Computed values

Formula  Symmetry  experimental value  Theory  Remark  Formation energy per atom [eV per atom]
NaBaP3O9  P212121, orthorhombic  -  PBE+D3  -  -2.46
eta-AuSn4  Ccce, orthorhombic  AuSn4 (Aea2): formation enthalpy -39.5 kJ/mol (by solution calorimetry)  LDA  -  -0.10
scheelite-type BaWO4  I41/a, tetragonal  formation enthalpy -402 kcal/mol (298 K)  BLYP  -  -2.87
Na2In2GeS6  Cc  -  LDA  -  -0.76
AsI3  R-3, rhombohedral  formation enthalpy -58.2 kJ/mol (D0_5, trigonal, 298 K)  rVV10  it relaxed far from the starting structure  -0.19
BaV2O6·H2O  P212121, orthorhombic  -  HSEsol  -  -2.35
CaFe4Sb12  Im-3, cubic  -  HSE06+D3  -  -0.12
D024 ZrPd3  P63/mmc, hexagonal  formation enthalpy -338 kJ/mol  r²SCAN+D4  -  -0.84
fluorite-type LuH2  -  formation enthalpy -208 kJ/mol, or -0.719 eV/atom  vdW-DF3-opt2  -  -0.72
Na2W2O7  Cmce  formation enthalpy -574.8 kcal/mol (298 K)  r²SCAN+D3  -  -2.34
ErCl3  C2/m  formation enthalpy -970 kJ/mol (298 K)  optB86b-vdW  -  -2.50
defect chalcopyrite ZnGa2Se4  -  -  r2SCAN  -  -0.77
rhombohedral BiFeO3  R3c  -  r2SCAN  -  -1.48
CuAl2-type FeGe2  -  -  r2SCAN  -  0.09
Cs2AgInCl6 double perovskite  Fm-3m, cubic  -  HSEsol  -  -1.56
rutile GeO2  P42/mnm  formation enthalpy -580.2 kJ/mol (crII, 298.15 K)  HSEsol  -  -1.82
KB3O5  P21/c, monoclinic  KB3O5 (phase not stated): formation enthalpy -2.6679 eV/atom (polycrystal, 298 K, solution calorimetry)  optB88-vdW  -  -2.60
O'3-NaNiO2  C2/m, monoclinic  -  r2SCAN  -  -1.40
α-MnMoO4  -  formation enthalpy -284.8 kcal/mol (298 K, solution calorimetry)  PBE+U  -  -2.09
LiN3  C2/m  formation enthalpy 10.8 kJ/mol (298 K)  r2SCAN  -  -0.17
pyrite-type RuSe2  -  formation enthalpy -175.3 kJ/mol (298.15 K, weighted average of second- and third-law evaluations, selenium vapour pressure)  PBE  -  -0.42
TlCl  Pm-3m, cubic  formation enthalpy -204 kJ/mol, or -1.06 eV/atom (CsCl type)  RPBE  -  -1.00
orthorhombic Ni2Si  -  formation enthalpy -132 kJ/mol (anti-PbCl2 type, low-temperature form, 298 K)  r2SCAN  -  -0.52
Heusler Ni2HfAl  Fm-3m  formation enthalpy -0.6032 eV/atom (high-temperature direct synthesis calorimetry)  OFR2  -  -0.63
Bi2Ga4O9  Pbam, orthorhombic  -  r²SCAN+D3  -  -1.88
K2Mg(CO3)2  R-3m, rhombohedral  -  revPBE  -  -1.77
1T-CrTe2  -  -  revPBE+D3  D3 may have made this false  -0.34
NaBa4Sb3O12  Im-3m, cubic  -  revPBE  -  -1.94
NbFeSb  F-43m, cubic  -  AM05  -  -0.39
Na2Ti3O7  P21/m, monoclinic  formation enthalpy -3481.9 kJ/mol (monoclinic, 298 K)  r²SCANh  -  -3.05
CaSiN2  Pbca, orthorhombic  -  optB86b-vdW  -  -1.40
MnP-type PtGe  Pnma  formation enthalpy -90.79 kJ/mol (direct synthesis calorimetry)  r2SCAN  -  -0.48